| compound | space group | system | theory | remark | result | experimental value |
|---|---|---|---|---|---|---|
| Ca2Y3Te4Cl2 | P-3m1 | - | r2SCAN+rVV10, for the best-conducting or the mean polarisation | - | Epl of the lowest plasmon mode (best-conducting or average polarization) 1.85 eV | - |
| Ni2InP | Pmmn, orthorhombic | - | DFT-PBEsol | - | square-wire resistivity ρ (w = 8 nm, T = 300 K) 24.2 μΩ cm | - |
| zinc-blende Ge0.5Si0.5 | F-43m, cubic | temperature: 300 | Boltzmann equation in PBEsol | - | mean κL at room temperature (BTE, PBEsol) 114.60 W/m·K; PBEsol Boltzmann-transport lattice thermal conductivity κl along the lowest-κ direction at room temperature 114.60 W/m·K; PBEsol-BTE phonon thermal conductivity anisotropy factor (maximum/minimum) at room temperature 1.00; mean relative phonon linewidth at room temperature (BTE, PBEsol) 0.18 %; interband tunnelling share of κ_lat at room temperature (Boltzmann equation, PBEsol functional) 0.24 % | - |
| MgTi3O | P4/mmm, tetragonal | - | DFT (r2SCAN) | - | elastic shear modulus 54 GPa; Young's modulus 140 GPa | - |
| W6O15N | Pm, monoclinic | - | DFT-PBEsol | - | mean atomic volume 13.3 Å^3/atom | - |
| PdCdAs | I4/mmm, tetragonal | - | anisotropic Eliashberg theory in r2SCAN | - | Tc within anisotropic Migdal-Eliashberg theory at the r2SCAN level 0.0 K | - |
| Zr3Rh2IrIn3 | P-6, hexagonal | - | DFT (LDA) | - | elastic shear modulus 46 GPa; Young's modulus 126 GPa | - |
| PbBi6O12 | P-1, triclinic | (1-11) facet | DFT (r2SCAN) | perhaps lowered by a distortion | surface energy per unit area 0.45 J/m² | - |
| CsTlSn2S3 | C2 | - | r2SCAN+rVV10 | - | enthalpy of formation -0.72 eV/atom | - |
| TeO2 | P4_12_12, tetragonal | - | hybrid DFT (HSE06) | - | enthalpy of formation -0.95 eV/atom | formation enthalpy -322.7 kJ/mol |
| HfTaN | P3m1, trigonal | - | DFT-PBEsol | - | magnetic moment per atom 0.00 Bohr magnetons per atom | - |
| NiSi(BO3)2 | R-3, rhombohedral | - | r2SCAN+U | - | theoretical band gap 4.49 eV | - |
| half-Heusler ZrNiSn | - | - | r2SCAN+rVV10 | - | crystallographic density Dx 7.88 g/cm3; formation energy with respect to competing phases -191 meV per atom; atomization energy per atom 5.56 eV/atom | density 7.81 g/cm³ (MgAgAs type, X-ray density, X-ray powder diffraction) |
| LiIr2SnSi2 | P6_3/mmc, hexagonal | - | DFT (r2SCAN) | - | crystallographic density Dx 10.52 g/cm3; formation energy with respect to competing phases 51 meV per atom; atomization energy per atom 5.29 eV/atom; DOS at EF 0.27 per eV per atom | - |
| Tc5Si3 | P6_3/mcm, hexagonal | (10-12) facet | DFT (r2SCAN) | - | E_vac − EF 4.69 eV | - |
| ordered Mg0.75Hg0.25Po | I-42m, tetragonal | - | r2SCAN+rVV10 | - | magnetic moment per atom 0.00 Bohr magnetons per atom | - |
| Sc2Ti2O7 | C2/m, monoclinic | - | hybrid DFT (HSE06) | - | theoretical band gap 5.51 eV | - |
| CuIrO2 | R-3m, rhombohedral | - | DFT (r2SCAN) | - | magnetic moment per atom 0.00 Bohr magnetons per atom | - |
| Ag2Bi4WO10 | Pc | (201) surface | r2SCAN+rVV10 | - | surface energy per unit area 0.82 J/m² | - |
| Cs3SrBiZrTe3 | P-1, triclinic | - | DFT (r2SCAN) | - | elastic shear modulus 5 GPa; Young's modulus 13 GPa | - |
| Ta2VMn3 | P-3m1 | start: PBEsol | G0W0@PBEsol | - | G0W0/PBEsol hot-electron lifetime at 2 eV 6.5 fs; electron inelastic mean free path at 2 eV (G0W0 on top of PBEsol) 1.8 nm; G0W0/PBEsol hot-hole lifetime at 2 eV 6.1 fs; hole inelastic mean free path at 2 eV (G0W0 on top of PBEsol) 1.5 nm; electron inelastic mean free path at 5 eV (G0W0 on top of PBEsol) 0.7 nm | - |
| CsBaVO4 | P2_12_12_1, orthorhombic | - | hybrid DFT (HSE06) | - | theoretical Eg^dir 5.64 eV; theoretical band gap including spin-orbit coupling 5.64 eV | - |
| Zn2TiNbO6 | R-3, rhombohedral | - | DFT (r2SCAN) | - | elastic shear modulus 41 GPa; Young's modulus 110 GPa | - |
| Rb4FeCrO8 | Cm, monoclinic | - | r2SCAN+U | - | elastic shear modulus 9 GPa; Young's modulus 25 GPa | - |
| Cs4Hg3ZnIn2Ga2Te12 | C2/c | (111) surface | DFT (r2SCAN) | - | surface energy per unit area 0.26 J/m² | - |
| CsAgIn2Te4 | C2/c, monoclinic | - | DFT (r2SCAN) | - | crystallographic density Dx 5.18 g/cm3; formation energy with respect to competing phases 1 meV per atom; atomization energy per atom 2.84 eV/atom | - |
| ordered Mg0.25Zn0.75O | P-43m, cubic | temperature: 300 | DFT (r2SCAN) | - | lattice contribution to the thermal conductivity at room temperature, maximized over direction (Boltzmann equation, r2SCAN functional) 34.42 W/m·K; direction-averaged phonon thermal conductivity of the isotopically pure crystal at room temperature from the Boltzmann transport equation with r2SCAN 37.26 W/m·K; fractional four-phonon contribution to the inverse lifetime of heat-carrying phonons at room temperature from Boltzmann transport theory at the r2SCAN level 9.1 %; phonon mean free path at 50% cumulative lattice thermal conductivity at room temperature (BTE, r2SCAN) 151.9 nm; BTE-calculated LTC along the a axis at room temperature using r2SCAN 34.42 W/m·K; lattice contribution to the thermal conductivity along b at room temperature (Boltzmann transport, r2SCAN meta-GGA) 34.42 W/m·K | - |
| SiTe2 | I-42d, tetragonal | - | HSE06 with spin-orbit coupling | - | theoretical band gap 1.36 eV | - |
| ordered Cs2Ga0.5Al0.5Bi2 | Pnma, orthorhombic | temperature: 300 | DFT (r2SCAN) | - | lattice contribution to the thermal conductivity at room temperature, maximized over direction (Boltzmann equation, r2SCAN functional) 0.38 W/m·K; direction-averaged phonon thermal conductivity of the isotopically pure crystal at room temperature from the Boltzmann transport equation with r2SCAN 0.29 W/m·K; fractional four-phonon contribution to the inverse lifetime of heat-carrying phonons at room temperature from Boltzmann transport theory at the r2SCAN level 12.3 %; phonon mean free path at 50% cumulative lattice thermal conductivity at room temperature (BTE, r2SCAN) 18.0 nm; BTE-calculated LTC along the a axis at room temperature using r2SCAN 0.22 W/m·K; lattice contribution to the thermal conductivity along b at room temperature (Boltzmann transport, r2SCAN meta-GGA) 0.26 W/m·K | - |
| LiSm3SiSe3S4 | P6_3, hexagonal | - | hybrid DFT (HSE06) | 4f moments left out | magnetic moment per atom 0.00 Bohr magnetons per atom | - |
| Sn(BF4)2 | C2, monoclinic | - | r2SCAN, calibrated | - | isomer shift δ(¹¹⁹Sn) 4.68 mm/s | - |
| CaAl2Si2 | P-3m1, trigonal | - | r2SCAN, with independent particles | - | thin-film extinction coefficient (k) at λ = 193 nm 2.32; Re(ñ) of the film at 193 nm 0.66; thickness for OD 3 at 193 nm 50 nm | - |